Computed values

crystal; space group; case; method; remark; result; experimental value
Na6CdBr8; Fm-3m; on the lattice of Na6CdCl8; PBEsol; -; calculated lowest direct bandgap 3.257 eV; -
double perovskite Ba₂LiO₆Re; -; -; PBEsol; -; "a-axis lattice constant 8.067 Å; D_calc 7.134 g/cc; mean nearest-neighbor separation 2.102 Å"; a = 8.118 Å (cubic ordered perovskite)
ordered MoSe₁.₅Te₀.₅; P3m1, no. 156; +1.6% (0001) biaxial strain, out-of-plane dimension fixed; rev-vdW-DF2; -; electron effective mass m* 0.71 m_0; -
HfZrS4; -; sheet; PBEsol; -; "a-axis lattice constant 3.616 Å; b 12.51 Å; mean nearest-neighbor separation 2.536 Å; vertical distance between the top and bottom atoms 2.907 Å; minimum first-shell coordination distance d_min of S 2.530 Å; maximum first-shell S–neighbour separation r_max 2.550 Å"; -
perovskite NO₂SrTa; I4/mcm, no. 140; +2.4% (001) biaxial strain; PET-MAD-S 1.6 (machine-learned potential); -; V/N 13 Å^3/atom; -
MgTe₃Zn₂; Imm2, no. 44; +2% (001) biaxial strain; HSE06+D3(BJ)-ATM; -; calculated energy band gap 2.3 eV; -
O₄TiW; Cmmm, no. 65; +1.2% uniaxial deformation along [100]; CHGNet 0.3.0 (machine-learned potential); doubtful: it relaxed to a cell whose proportions differ from the given one's by over 8%; V/N 12 Å^3/atom; -
Ba₃O₇Pb₂; Fmmm, no. 69; in the Ba₃Ti₂O₇ lattice; AM05; -; hole effective mass (harmonic mean over directions) 0.641 m_0; -
AuMn₂Zn; P4/mmm, no. 123; strained +2.25% in shear between [001] and [110]; PBEsol; -; net magnetic moment μ 0.0 Bohr magnetons per atom; -
Sc3NO3; R-3m; -; MACE-MPA-0 (machine-learned potential); -; C44 62.68 GPa; -
ordered In₀.₅Al₀.₅Bi; P3m1, no. 156; -; rSCAN; doubtful; density of electronic states g(E) within roughly 0.2 eV on either side of the Fermi level 0.020 states/eV per atom; -
NbO₆Pb₂Zr; Fm3̄m, no. 225; +2.4% (001) biaxial strain, out-of-plane dimension fixed; PBEsol; -; "mean nearest-neighbor separation 2.213 Å; minimum first-shell coordination distance d_min of Zr 2.090 Å; maximum first-shell Zr–neighbour separation r_max 2.144 Å"; -
Co₅Fe₆Ni; Pmmm, no. 47; -0.8% uniaxial deformation along [010]; EAM (force field); -; "strain-induced change in total energy 0.149 meV atom⁻¹; uniaxial tensile stress (negative in compression) -0.519 GPa"; -
palladium; Fm3̄m, no. 225; -; GFN1-xTB (tight binding); -; "shear modulus (VRH average) 8.20 GPa; Young's modulus (Voigt–Reuss–Hill average) 24.15 GPa; C11 151.1 GPa; C12 148.8 GPa; C44 21.95 GPa; VRH Poisson's ratio 0.473"; shear modulus = 43 GPa (polycrystal, 298 K, coarse-grained, ultrasonic), Young's modulus = 124 GPa (298 K), C11 = 227.1 GPa (cubic, single crystal), C12 = 176 GPa (cubic, single crystal, 298 K, adiabatic), C44 = 71.7 GPa (at room temperature, on a single crystal), Poisson's ratio = 0.393 (polycrystal, 291 K, pure, cast)
BiCsO₂; R3̄m, no. 166; -; PBE0@PBE; -; calculated lowest direct bandgap 3.240 eV; -
ilmenite cadmium metastannate; -; +1.6% uniaxial deformation along [0001]; HSE06@PBE; -; calculated lowest direct bandgap 2.718 eV; unstrained CdSnO3 (ilmenite, R-3): band gap = 3.07 eV
Fe₂PtRu; P4/mmm, no. 123; -; PBEsol; -; "a-axis lattice constant 3.823 Å; lattice parameter c 3.489 Å; D_calc 13.28 g/cc; mean nearest-neighbor separation 2.588 Å; minimum first-shell coordination distance d_min of Ru 2.588 Å; maximum first-shell Ru–neighbour separation r_max 2.703 Å"; -
AlGaIn₂O₆; R3, no. 146; -; GW (G0W0 from PBE); -; calculated lowest direct bandgap 3.389 eV; -
germanium selenide; -; atomically thin sheet; PBEsol; -; CBM depth below vacuum 3.4 eV; -
ordered Sn₀.₁Si₀.₄Ge₀.₅; R3m, no. 160; +1.6% uniaxial deformation along [0001]; PBEsol; -; average Poisson strain -0.319 %; -
m-lithium zirconate; -; -1.5% (001) biaxial strain; PBE; -; "strain-induced change in total energy 3.555 meV atom⁻¹; average of the two in-plane principal stresses (tension taken as positive) -3.360 GPa"; -
ordered Hg₀.₂₅Zn₀.₇₅S; P3m1, no. 156; -; PET-MAD-S 1.6+D3(BJ) (machine-learned potential); -; formation energy from the elements -0.8 eV per atom; -
N₆Ta₅Zr; C2/m, no. 12; -; MACE-MPA-0 (machine-learned potential); -; incompressibility 286 GPa; -
ordered Si₀.₅Ge₀.₅; Pmma, no. 51; +2.4% uniaxial deformation along [001]; Tersoff (force field); -; V/N 21 Å^3/atom; -
MgZnO2; Pmma; +1% biaxial strain in the (100) plane; PBE+D3(BJ); -; "a-axis lattice constant 4.278 Å; b 3.525 Å; lattice parameter c 6.066 Å; D_calc 4.418 g/cc; mean nearest-neighbor separation 2.021 Å; minimum first-shell coordination distance d_min of O 2.013 Å"; -
4H-zinc sulphide; -; -; WC; doubtful: it includes the strain energy of another functional's geometry; ΔE relative to R3m (form 1) -0.12 meV atom⁻¹; -
As₂Ba; P6/mmm, no. 191; in the BaSi₂ lattice; TPSS; -; density of electronic states g(E) within roughly 0.2 eV on either side of the Fermi level 0.325 states/eV per atom; -
Se₄SnTa; -; atomically thin sheet, biaxially strained in plane by +2.4%; revPBE; -; density of electronic states g(E) within roughly 0.2 eV on either side of the Fermi level 0.273 states/eV per atom; -
AlGaInN₃; Cm, no. 8; +1.2% (010) biaxial strain; PBE; -; electron effective mass m* 0.14 m_0; -
GaNi₂Sb; Pmn2₁, no. 31; +3.6% (001) biaxial strain; PBEsol; -; "maximum first-shell Sb–neighbour separation r_max 2.667 Å; strain perpendicular to the (001) plane -6.790 %"; -
CuSe₂Zn; R3m, no. 160; -; LDA; -; "density of electronic states g(E) within roughly 0.2 eV on either side of the Fermi level 0.487 states/eV per atom; average band velocity magnitude at EF 4.495 10⁵ m/s"; -
delafossite cuprous aluminate; R3̄m, no. 166; -; PBEsol; -; "softest optical mode frequency at q = 0 (negative if unstable) 154.8 cm-1; direction-averaged optical dielectric constant 5.653; n∞ (orientational average) 2.378; birefringence (ne − no) -0.348"; electronic permittivity = 3.6 (single crystal, along c, refractive index from interference fringes)